Computed values

[r2SCAN] L12 TiAl3: bulk modulus = 117 GPa [experiment: TiAl3 (tI8, I4/mmm): bulk modulus = 105.6 GPa (polycrystal, average of single-crystal constants)]
[SevenNet-0+D3(BJ) (machine-learned potential)] Sr2ScBiO6 [R-3]: formation energy from the elements = -2.57 eV atom⁻¹
[PBEsol] HfSi3C4 [P-4m2, #115] (remark: without LO-TO splitting): maximum zone-center phonon frequency (no LO-TO splitting) = 844 cm⁻¹
[PBEsol] ordered HfTa0.5Nb0.5N2 [P3m1, #156]: lowest zone-center optical phonon frequency (negative if imaginary) = 83.11 cm⁻¹, phonon-induced electrical resistivity parallel to the basal plane at 300 K = 69.69 μΩ·cm, 300 K lattice-scattering resistivity along c = 42.08 μΩ·cm, electron-phonon coupling strength λ = 0.548, electron mean free path (EMFP) at 300 K = 3.881 nm
[WC] Zr2AgAl [P4/mmm, #123]: N(E) within ~0.2 eV of E_F = 0.816 states/eV per atom, ⟨v_F⟩ = 3.764 10⁵ m/s
[PBEsol] SrMg3Cu2 [P6/mmm, #191]: average volume per atom = 21.6 Å^3/atom
[OFR2] MgIrNi2C [P4/mmm, #123]: calculated energy band gap = 0.00 eV
[LDA] monoclinic Cu2SiS3 [Cc], +3.6% uniaxial strain along [001], other dimensions held: calculated energy band gap = 0.86 eV [experiment: unstrained Cu2SiS3 (Cc): band gap = 2.56 eV (powder)]